DFT results

At the GGA-PBE level, Cd2HgZnSe4 (Cm) shows a shear modulus (Hill average) of 16.76 GPa, a Young's modulus (Hill average) of 44.87 GPa, a Poisson's ratio (Hill average) of 0.339, a longitudinal speed of sound in a polycrystal of 3.408 km/s, a transverse speed of sound in a polycrystal of 1.683 km/s and an elastic Debye temperature of 184.6 K.
At the SevenNet-0+D3(BJ) (machine-learned potential) level, Cd1 Cs2 O6 S2 (No. 166) shows a shear modulus (Hill average) of 8.22 GPa, a Young's modulus (Hill average) of 22.65 GPa, an elastic constant C11 of 72.78 GPa, an elastic constant C12 of 36.57 GPa, an elastic constant C13 of 14.18 GPa and an elastic constant C33 of 33.69 GPa.
According to PET-MAD-S 1.6 (machine-learned potential), cadmium zinc telluride (CdZnTe2) (No. 122) has a shear modulus (Hill average) of 17.71 GPa, a Young's modulus (Hill average) of 46.63 GPa, an energy relative to the P3m1 structure of -22.88 meV/atom, a Poisson's ratio (Hill average) of 0.316, a longitudinal speed of sound in a polycrystal of 3.408 km/s and a transverse speed of sound in a polycrystal of 1.767 km/s.
At the MACE-MPA-0 (machine-learned potential) level, H1 Na1 O4 Te1 (No. 14) shows a shear modulus (Hill average) of 11.66 GPa, a Young's modulus (Hill average) of 29.22 GPa, a Poisson's ratio (Hill average) of 0.253, a longitudinal speed of sound in a polycrystal of 3.223 km/s, a transverse speed of sound in a polycrystal of 1.854 km/s and an elastic Debye temperature of 248.1 K.
According to EAM (force field), intermetallic CoPdPt (No. 156) has a shear modulus (Hill average) of 70.16 GPa, a Young's modulus (Hill average) of 191.7 GPa, an elastic constant C11 of 356.4 GPa, an elastic constant C12 of 198.7 GPa, an elastic constant C13 of 171.5 GPa and an elastic constant C33 of 356.9 GPa.
In the lab, GaAs (F-43m) shows a Poisson's ratio of 0.24 and a longitudinal speed of sound of 5.15 km/s (acoustic velocity for backward Brillouin scattering). In the lab, GaAs (cubic, F-43m) shows a Knoop hardness of 750 kgf/mm² (298 K). In the lab, GaAs (phase not stated) shows a shear modulus of 46.6 GPa (isotropic average). In the lab, GaAs (zincblende, F-43m) shows a Young's modulus of 120 GPa. According to PET-MAD-S 1.6 (machine-learned potential), gallium(III) arsenide (GaAs) (No. 166) has a shear modulus (Hill average) of 37.37 GPa, a Young's modulus (Hill average) of 93.43 GPa, an energy relative to the zinc blende structure of 144.9 meV/atom, a Poisson's ratio (Hill average) of 0.250, a Vickers hardness (empirical estimate) of 5.643 GPa and a longitudinal speed of sound in a polycrystal of 4.634 km/s.
Measurements on Ge (Fd-3m) find a shear modulus of 55.7 GPa (isotropic average), a Young's modulus of 141 GPa (orientation average) and a Poisson's ratio of 0.207 (isotropic average of measured elastic constants). At the GFN1-xTB (tight binding) level, simple cubic Ge (Pm-3m) shows a shear modulus (Hill average) of 28.09 GPa, a Young's modulus (Hill average) of 76.89 GPa, an elastic constant C11 of 145.3 GPa, an elastic constant C12 of 73.42 GPa, an elastic constant C44 of 23.81 GPa and a Poisson's ratio (Hill average) of 0.368.
According to MACE-MPA-0+D3(BJ) (machine-learned potential), Cd4 Mg2 S5 Se1 (No. 156) has a shear modulus (Hill average) of 13.22 GPa, a Young's modulus (Hill average) of 36.76 GPa, an elastic constant C11 of 79.71 GPa, an elastic constant C12 of 45.77 GPa, an elastic constant C13 of 40.40 GPa and an elastic constant C33 of 87.98 GPa.
At the PET-OMat-S (machine-learned potential) level, Ir3Ni5 (Cmm2) shows a shear modulus (Hill average) of 108.5 GPa, a Young's modulus (Hill average) of 283.4 GPa, a Poisson's ratio (Hill average) of 0.306, a longitudinal speed of sound in a polycrystal of 5.146 km/s, a transverse speed of sound in a polycrystal of 2.722 km/s and an elastic Debye temperature of 392.1 K.
According to PET-OMat-S (machine-learned potential), Cs4HfPbCl12 (R-3m) has a shear modulus (Hill average) of 4.38 GPa, a Young's modulus (Hill average) of 10.98 GPa, an elastic constant C11 of 13.93 GPa, an elastic constant C12 of 4.45 GPa, an elastic constant C13 of 3.96 GPa and an elastic constant C33 of 14.20 GPa.
According to SevenNet-0 (machine-learned potential), Hf2TaNi2Si3 (Cm) has a shear modulus (Hill average) of 48.94 GPa, a Young's modulus (Hill average) of 135.2 GPa, a Poisson's ratio (Hill average) of 0.381, a longitudinal speed of sound in a polycrystal of 4.952 km/s, a transverse speed of sound in a polycrystal of 2.172 km/s and an elastic Debye temperature of 297.4 K.
At the PET-OMat-S (machine-learned potential) level, TlAlPAs (Pmm2) shows a shear modulus (Hill average) of 29.47 GPa, a Young's modulus (Hill average) of 75.41 GPa, a Poisson's ratio (Hill average) of 0.279, a longitudinal speed of sound in a polycrystal of 4.206 km/s, a transverse speed of sound in a polycrystal of 2.327 km/s and an elastic Debye temperature of 261.5 K.